Calculated properties

| crystal | symmetry | system | functional | remark | volume per atom [Å3/atom] | lab value |
|---|---|---|---|---|---|---|
| Fe3PtNi8 | No. 47 | - | DFT-r2SCAN | - | 11.3 | - |
| RbAlO2 | No. 227 | (001) biaxial strain, ε = +1.6% | RPBE | - | 17.4 | unstrained RbAlO2 (Fd-3m): volume = 15.47 Å³/atom (diffraction) |
| LiGd2ZnIn2 | P-6m2 | - | DFT-PBE | - | 24.0 | - |
| W2MoN3 | No. 187 | (0001) biaxial strain, ε = -1% | PET-MAD-S 1.6 (machine-learned potential) | - | 10.0 | - |
| Ni4GeSi3 | No. 6 | (001) biaxial strain, ε = +3% | DFT-PBE | - | 13.0 | - |
| TaMoS2Se2 | No. 187 | (0001) biaxial strain, ε = +3% | PBE+D3(BJ) | - | 20.2 | - |
| Ge3SiO8 | P2 | +1.5% uniaxial strain along [100] | CHGNet 0.3.0 (machine-learned potential) | - | 9.2 | - |
| LiCdPO4 | I-4 | +0.8% biaxial strain in the (110) plane | MACE-MPA-0 (machine-learned potential) | - | 13.9 | unstrained LiCdPO4 (Pna21): volume = 11.54 Å³/atom (diffraction) |
| CsTlCl3 | No. 225 | (001) biaxial strain, ε = -1% | SevenNet-l3i5 (machine-learned potential) | - | 36.0 | - |
| Cs2CdSnBr2Cl4 | No. 139 | - | DFT-PBEsol | - | 32.3 | - |
| Nb2AsP | Imm2 | +1.5% uniaxial strain along [010] | optB88-vdW | - | 17.2 | - |
| Cd5SSe2Te2 | No. 160 | - | SevenNet-l3i5 (machine-learned potential) | - | 31.6 | - |
| Ta3WC4 | No. 12 | - | DFT-PBE | - | 11.0 | - |
| PbFe2HfO6 | No. 155 | - | PET-OMat-S (machine-learned potential) | not the ground state | 12.0 | - |
| NbSSe | No. 187 | ordering with P-6m2 symmetry, 35% of pairs unlike | GFN1-xTB (tight binding) | - | 16.2 | - |
| thortveitite-type Mn2P2O7 | C2/m | +0.5% biaxial strain in the (100) plane | SevenNet-0 (machine-learned potential) | - | 12.0 | unstrained Mn2P2O7 (C2/m): volume = 11.45 Å³/atom (diffraction) |
| HoRhNi2Ge2 | No. 65 | - | DFT-PBE | - | 15.6 | - |
| PbGe | No. 216 | - | DFT-r2SCAN | - | 32.0 | - |
| BaAlSiH | No. 156 | - | DFT (LDA) | - | 20.0 | - |
| zincochromite (ZnCr2O4) | - | FM | DFT-PBEsol | - | 10.2 | ZnCr2O4 (Fd-3m): volume = 10.32 Å³/atom (298 K, diffraction) |
| Ga2Al2N3As | Cm | - | PET-OMAD-S (machine-learned potential) | - | 13.4 | - |
| Mo2SSe3 | No. 187 | (0001) biaxial strain, ε = -1.5% | PBE+D3(BJ) | - | 18.6 | - |
| SrCaTi2O6 | No. 121 | - | DFT (LDA) | - | 11.1 | - |
| YIn2GaSb4 | Pmm2 | - | DFT-PBE | - | 27.9 | - |